DFT results

## α-Ca
optB86b-vdW results
volume per atom: 40.6 A^3/atom
measured: volume 43.34 Å³/atom (diffraction)

## hcp Ho [P63/mmc]
r2SCAN results
remark: 4f moments left out
net magnetic moment μ: 0.60 Bohr magnetons per atom
measured: saturation moment per atom 10.3 μB